{"formula": "B20 cobalt monogermanide", "xc": "DFT (PBEsol)", "density [g/cm3]": 9.166, "mean nearest-neighbour (NN) spacing [Å]": 2.361, "lattice parameter a [Å]": 4.568, "Co-site bond length averaged over the 13 nearest neighbours [Å]": 2.613, "experiment": "a = 4.637 Å (FeSi type (B20)); CoGe (Ni3Sn4 type, C2/m): density = 8.24 g/cm³ (pycnometric)"}
{"formula": "CsCl-type nickel monoaluminide", "xc": "DFT (PBE)", "density [g/cm3]": 5.873, "mean nearest-neighbour (NN) spacing [Å]": 2.506, "lattice parameter a [Å]": 2.893, "Al-site bond length averaged over the 8 nearest neighbours [Å]": 2.506, "experiment": "density = 5.9 g/cm³ (B2), a = 2.881 Å (B2)"}
{"formula": "CrB-type YGe", "sg": "Cmcm", "xc": "DFT-LDA", "density [g/cm3]": 6.264, "mean nearest-neighbour (NN) spacing [Å]": 2.770, "lattice parameter a [Å]": 4.205, "unit cell dimension b [Å]": 10.52, "unit-cell parameter c [Å]": 3.873, "Y-site bond length averaged over the 15 nearest neighbours [Å]": 3.360, "experiment": "a = 4.262, b = 10.694, c = 3.941 Å (powder, diffraction, on the paper's own axes)"}
{"formula": "tetragonal YPt2Pb2", "sg": "I4/mmm", "xc": "DFT (PBE)", "density [g/cm3]": 11.83, "mean nearest-neighbour (NN) spacing [Å]": 2.883, "lattice parameter a [Å]": 4.989, "unit-cell parameter c [Å]": 10.08, "Pb-site bond length averaged over the 5 nearest neighbours [Å]": 2.751}
{"formula": "rhombohedral BiRuAl2O6", "sg": "R3", "xc": "DFT (PBEsol)", "density [g/cm3]": 7.315, "mean nearest-neighbour (NN) spacing [Å]": 1.937, "lattice parameter a [Å]": 5.193, "unit-cell parameter c [Å]": 13.41, "first-shell ⟨d⟩ at the Al site [Å]": 1.909}
{"formula": "CuPt-ordered GaSb0.5As0.5", "sg": "R3m", "xc": "DFT (PBEsol)", "density [g/cm3]": 5.451, "mean nearest-neighbour (NN) spacing [Å]": 2.503, "lattice parameter a [Å]": 4.166, "unit-cell parameter c [Å]": 20.43, "Sb-site bond length averaged over the 4 nearest neighbours [Å]": 2.604}
{"formula": "wurtzite cadmium sulphide", "xc": "DFT (PBE)", "density [g/cm3]": 4.607, "mean nearest-neighbour (NN) spacing [Å]": 2.565, "lattice parameter a [Å]": 4.196, "unit-cell parameter c [Å]": 6.829, "Cd-site bond length averaged over the 4 nearest neighbours [Å]": 2.567, "experiment": "density = 4.84 g/cm³ (300 K), a = 4.136, c = 6.714 Å"}
{"formula": "rhombohedral ordered CdS0.5Se0.5", "sg": "R-3m", "xc": "DFT (PBEsol)", "density [g/cm3]": 6.656, "mean nearest-neighbour (NN) spacing [Å]": 2.739, "lattice parameter a [Å]": 3.895, "unit-cell parameter c [Å]": 19.13, "Cd-site bond length averaged over the 6 nearest neighbours [Å]": 2.757}
{"formula": "rutile hafnia", "xc": "DFT (PBEsol)", "density [g/cm3]": 9.286, "mean nearest-neighbour (NN) spacing [Å]": 2.087, "lattice parameter a [Å]": 4.839, "unit-cell parameter c [Å]": 3.215, "Hf-site bond length averaged over the 6 nearest neighbours [Å]": 2.089, "experiment": "HfO2 (phase not stated): density = 10.2 g/cm³"}
{"formula": "rhombohedral Al6C3P2", "sg": "R-3m", "xc": "DFT (PBE)", "density [g/cm3]": 2.688, "mean nearest-neighbour (NN) spacing [Å]": 2.110, "lattice parameter a [Å]": 3.510, "unit-cell parameter c [Å]": 45.13, "P-site bond length averaged over the 4 nearest neighbours [Å]": 2.303}
{"formula": "cubic Co2FeAl", "sg": "Fm-3m", "xc": "DFT (PBE)", "density [g/cm3]": 7.206, "mean nearest-neighbour (NN) spacing [Å]": 2.467, "lattice parameter a [Å]": 5.698, "Al-site bond length averaged over the 8 nearest neighbours [Å]": 2.467, "experiment": "a = 5.74 Å"}
{"formula": "Sc4In3N7", "sg": "R3m", "xc": "DFT (PBE)", "density [g/cm3]": 6.064, "mean nearest-neighbour (NN) spacing [Å]": 2.287, "lattice parameter a [Å]": 3.265, "unit-cell parameter c [Å]": 55.40}